- CoPd5 in Cmmm, at 5 GPa: LDA (VWN) density of electronic states g(E) within roughly 0.2 eV on either side of the Fermi level 1.482 states/eV per atom, DOS spin polarization near EF -51.72 %, largest on-site spin moment 2.114 μB
- Ga₅As₂Sb₃ in R3̄m, at the lattice parameters of In₅As₂Sb₃: r²SCAN mean NN distance 2.749 Å, mean Ga-site bond distance (CN = 6) 3.002 Å
- Pb₂MgZnS₄ in Pmmm: BLYP (remark: doubtful: it includes the strain energy of another functional's geometry) heat of formation -0.61 eV atom⁻¹
- C11b niobium disilicide: LDA calculated VBM–CBM gap 0.00 eV; vs experiment: NbSi2 (P6222): band gap = 0 eV (a metal, no gap)
- Li₈Se₃SO₁₆ in P2: r²SCAN conduction-band effective mass 0.79 m₀
- CoPtNi₂Al₄ in P4mm: r²SCAN average volume per atom 12.3 Å3/atom
- Pt3TeS3Se2 in P3m1, -2% biaxial strain in the (0001) plane: OFR2 density of electronic states g(E) within roughly 0.2 eV on either side of the Fermi level 0.130 states/eV per atom
- Ca₂BiNbO₆ in C2/m, uniaxial [010] strain of -3%: HSE06 cell length a 9.900 Å, unit cell dimension b 5.674 Å, cell length c 5.814 Å, ρ_calc 5.808 g/cc, mean NN distance 2.086 Å, minimum distance from Ca to its nearest neighbors 2.354 Å
- Sr₂CuSO₆ in I4/m: LDA (remark: doubtful: it includes the strain energy of another functional's geometry) heat of formation -2.09 eV atom⁻¹
- In₃GaTeS₃ in Pm, +1% biaxial strain in (001), no Poisson relaxation: PBEsol E_strain 0.942 meV per atom, direction-averaged in-plane stress σip (positive for tension) 0.690 GPa
- Nb₃Ru₃Ga₂ in R3m: r2SCAN+SOC heat of formation -0.37 eV atom⁻¹
- Ba₂TlSbO₆ in R3̄: LDA conduction-band effective mass 0.52 m₀
- FePd2Cu in I4/mmm, spins up-down-up-down: HSE06 total magnetic moment per atom 0.00 μB per atom
- Zr₂AuAl₃ in R3̄m: vdW-DF-cx heat of formation -0.63 eV atom⁻¹
- NiSi2 in Fm-3m, +0.75% biaxial strain in the (001) plane: SevenNet-l3i5 (machine-learned potential) E_strain 0.296 meV per atom, direction-averaged in-plane stress σip (positive for tension) 0.481 GPa
- Mg₄NiPtS₈ in C2/m, uniaxial [100] strain of -0.8%: PBEsol E_strain 0.281 meV per atom, uniaxial tensile stress (negative in compression) -0.556 GPa
- K₃AsP₂ in C2/c, uniaxial strain ∥ [100]: +1.6%, transverse dimensions constant: LDA conduction-band effective mass 1.17 m₀
- Cd₃PbS₃Se in P4/mmm: LDA reflectance at 589 nm 43.99 %, 589 nm refractive index 4.471, extinction coefficient κ (λ = 589 nm) 1.414, 193 nm refractive index 1.243, extinction coefficient κ (λ = 193 nm) 1.867
- brownmillerite Sr₂In₂O₅ in Ima2: PBEsol average volume per atom 15.4 Å3/atom; vs experiment: volume = 15.46 Å³/atom (diffraction)
- HgClI in P2₁/m: rev-vdW-DF2 mean Hg-site bond distance (CN = 6) 2.992 Å
- Ta₂VW₃ in P4/mmm: r2SCAN+SOC heat of formation -0.06 eV atom⁻¹
- rubidium tetrafluoromanganate(II) in Fmmm: PBEsol (remark: doubtful) hole effective mass (harmonic mean over directions) 7.577 m₀
- Ag₃Au₃In₂ in C2, (001) biaxial strain, ε = +3%: MACE-MPA-0 (machine-learned potential) E_strain 9.467 meV per atom, direction-averaged in-plane stress σip (positive for tension) 2.657 GPa
- Pb₄S₃Se in Pmm2: r2SCAN+rVV10 cell length a 4.174 Å, unit cell dimension b 4.311 Å, cell length c 11.83 Å, ρ_calc 7.831 g/cc, mean NN distance 2.717 Å